Calculated properties

As measured, unstrained TmMn2Ge2 (I4/mmm) has an ordered moment of 6.63 μB (polycrystal, for Tm, 2 K, neutron powder diffraction). According to rMS-RPBEl, TmMn2Ge2 in I4/mmm (-1.5% biaxial strain in the (110) plane) has a density of states N(E) averaged over approximately E$_{F}$ ± 0.2 eV of 1.255 states/eV per atom, a spin polarisation in the vicinity of the Fermi level of -73.98 % and a max. atomic spin moment m$_{s}$ of 2.312 μB.